First-principles data

SevenNet-0 (machine-learned potential) predicts that TiMoNbIr (F-43m) (remark: without LO-TO splitting) has a top zone-centre optical mode of 184 cm^-1.
r²SCAN gives L12 TiCo3 (Pm-3m) ((001)-plane biaxial strain: -0.75%) (remark: doubtful; without LO-TO splitting) a top zone-centre optical mode of 306 cm^-1.
PBEsol predicts that NiSiP (F-43m) (remark: without LO-TO splitting) has a top zone-centre optical mode of 266 cm^-1.
PBEsol predicts that TlBiSTe (R3m) (at the lattice parameters of KBiSTe) (remark: without LO-TO splitting) has a top zone-centre optical mode of 171 cm^-1.
SevenNet-l3i5+D3(BJ) (machine-learned potential) predicts that Zr3S2Se4 (R3) (at p = 1.5 GPa) (remark: without LO-TO splitting) has a top zone-centre optical mode of 335 cm^-1.
HSE06+D3 gives CdI2-type silicon(IV) sulfide (+0.5% uniaxial strain parallel to [11-20]) (remark: without LO-TO splitting) a top zone-centre optical mode of 593 cm^-1. In experiments on unstrained SiS2 (bulk chain structure of edge-sharing tetrahedra, Ibam), the highest zone-centre phonon is 630 cm⁻¹ (Raman).
LDA gives PbGe7 (I-42m) (remark: without LO-TO splitting) a top zone-centre optical mode of 281 cm^-1.
PBEsol predicts that V4C3O (Cmmm) (remark: without LO-TO splitting) has a top zone-centre optical mode of 819 cm^-1.